At the AM05 level, CoNiO2 (P2/m, monoclinic) (+1.6% biaxial strain in the (100) plane) shows a largest local spin magnetic moment μ_spin of 2.402 μ_B.

According to HSEsol, SnSi7C8 (P3m1, trigonal) (+2.4% biaxial strain in the (0001) plane, other dimensions held) has a calculated band gap Eg of 1.86 eV.

At the LDA level, WMoS4 (P-6m2, hexagonal) (+3% biaxial strain in the (0001) plane) shows a V/N of 17.8 Å^3/atom.

According to LDA, Mg4SSeTe2 (Amm2, orthorhombic) has an effective mass of electrons of 0.19 m₀.

According to rev-vdW-DF2, TaSe2 (R-3m, rhombohedral) has a calculated band gap Eg of 0.00 eV. In the lab, TaSe2 (P63/mmc) shows a band gap of 0 eV (a metal, no gap).

According to PBEsol, AlCu (R-3m, rhombohedral) has a V/N of 13.3 Å^3/atom. As measured, AlCu (C2/m) has a volume of 14.03 Å³/atom (diffraction).

According to MACE-MPA-0 (machine-learned potential), Hg5S3Se2 (R3m, rhombohedral) has a shear modulus (VRH average) of 13.64 GPa, an aggregate Young's modulus Y (VRH) of 37.07 GPa, an elastic stiffness constant C11 of 62.64 GPa, an elastic stiffness constant C12 of 37.19 GPa, an elastic stiffness constant C13 of 29.51 GPa and an elastic stiffness constant C33 of 75.50 GPa.

According to PBEsol, PbCaZr2O6 (P4/mmm, tetragonal) (remark: doubtful) has a direction-averaged hole mass mh (harmonic mean) of 1.911 m₀.

According to HSE06@PBE, a 2D form of Ge2Bi3SbTe8 (+1.5% biaxial strain in its plane) has a calculated Eg (direct) of 1.359 eV.

According to PBE, hexagonal CdS has a lowest q = 0 optical phonon frequency ν_opt (minus sign if imaginary) of 44.54 cm⁻¹.

At the SCAN level, α-MoSi2 (I4/mmm, tetragonal) shows an average DOS within approximately ±0.2 eV of the Fermi level of 0.069 states/eV per atom.

At the PBEsol level, BaPI (Cc, monoclinic) (+1.2% biaxial strain in the (100) plane) shows a unit cell dimension a of 9.967 angstrom, a b-axis lattice constant of 4.992 angstrom, a unit-cell parameter c of 9.526 angstrom, a volumetric mass density of 4.647 g/cm^3, a mean nearest-neighbor separation of 2.850 angstrom and a minimum first-shell distance around Ba of 3.316 angstrom.

According to HSE06@PBE, GeSi5N8 (R-3m, rhombohedral) (at 12 GPa) has a calculated band gap Eg of 3.90 eV.

At the PET-OMat-S (machine-learned potential) level, RuCu3 (Pmmm) shows a V/N of 12.5 Å^3/atom.

At the r2SCAN level, berndtite (SnS2) (P-3m1, trigonal) (remark: doubtful: it includes the strain energy of another functional's geometry) shows a structural energy difference relative to the P63mc form of 0.49 meV atom⁻¹.

At the PBE+D3 level, Li3In (Fm-3m, cubic) shows a V/N of 17.8 Å^3/atom.

At the revPBE+D3(BJ) level, SnGeSi2O8 (Pmmm, orthorhombic) shows an effective mass of electrons of 0.28 m₀.

According to PBEsol, GdRu2Si2 (I4/mmm, tetragonal) has a V/N of 16.4 Å^3/atom.

According to r2SCAN, Ru4Cu3Al3 (C2/m, monoclinic) (+1.5% biaxial strain in the (001) plane) has a unit cell dimension a of 15.13 angstrom, a b-axis lattice constant of 3.018 angstrom, a unit-cell parameter c of 5.851 angstrom, a volumetric mass density of 8.585 g/cm^3, a mean nearest-neighbor separation of 2.520 angstrom and a minimum first-shell distance around Al of 2.528 angstrom.

According to PBEsol, ZrTiN2 (P4/mmm, tetragonal) (+1% biaxial strain in the (110) plane, other dimensions held) has a mean nearest-neighbor separation of 2.206 angstrom, a minimum first-shell distance around Zr of 2.206 angstrom and a longest Zr bond length in the first coordination shell of 2.228 angstrom.

At the r2SCAN level, Co2Pd3Si10 (I4/mmm, tetragonal) (+1.6% biaxial strain in the (001) plane, other dimensions held) shows an average DOS within approximately ±0.4 eV of the Fermi level of 0.254 states/eV per atom, a strain energy of 7.214 meV atom⁻¹ and an average of the two in-plane principal stresses (tension taken as positive) of 4.789 GPa.

At the PBEsol+D3(BJ) level, CuAlSSe (R3m, rhombohedral) (-0.75% biaxial strain in the (11-20) plane) shows a V/N of 19.1 Å^3/atom.

At the vdW-DF-cx level, Sc5Al2P7 (C2/m, monoclinic) (-1% biaxial strain in the (010) plane) shows a V/N of 17.6 Å^3/atom.

According to MACE-MPA-0 (machine-learned potential), Ta3Nb3C2B4 (P-3m1, trigonal) has an elastic stiffness constant C44 of 228.2 GPa, a VRH Poisson's ratio of 0.246, a speed of sound (longitudinal, polycrystalline) of 7.366 km/s, a transverse sound velocity vt of the polycrystalline aggregate of 4.273 km/s and a Debye characteristic temperature from elastic data of 618.1 K.

At the PBE level, WRuIr2O8 (Pmmm) shows a V/N of 11.1 Å^3/atom.

At the PET-OMAD-S (machine-learned potential) level, Ga8P7As (Cm) shows a ΔEf of -0.26 eV/atom.

According to PBEsol, B2AsSb (P-4m2, tetragonal) has a ΔEf of 0.23 eV/atom.

According to PBE, HfNiGe2 (Pmc21, orthorhombic) (+1.5% biaxial strain in the (001) plane) has an average DOS within approximately ±0.2 eV of the Fermi level of 0.560 states/eV per atom, a strain energy of 3.642 meV atom⁻¹ and an average of the two in-plane principal stresses (tension taken as positive) of 2.237 GPa.

According to LDA, Ga2Se2Te (R-3m, rhombohedral) (remark: without LO-TO splitting) has a highest optical phonon frequency at Γ of 228 cm⁻¹.

According to PW91, PbFCl-type ZrOS (+3% uniaxial strain along [110]) has a calculated Eg (direct) of 0.815 eV.

According to PBEsol, FePt2Ni3 (P4/mmm) (-1% biaxial strain in the (001) plane) has a lattice strain Δd/d0 of the (001) planes of 1.313 %.

According to vdW-DF-cx, YSc6InN8 (Cmmm, orthorhombic) (+4.5% biaxial strain in the (001) plane, other dimensions held) has an effective mass of electrons of 0.28 m₀.